Compound & Symmetry & System & experimental value & Method & Atomic volume [Å³ per atom] \\
\hline
hexagonal cadmium sulfide & - & -0.75% [1$\bar{1}$00] uniaxial strain & unstrained CdS (P63mc): volume = 25.12 Å³/atom (diffraction) & HSE06 hybrid DFT & 25.4 \\
SnGe$_2$C & #160 & under biaxial strain of +1% in the (0001) plane & - & DFT (PBEsol) & 19.6 \\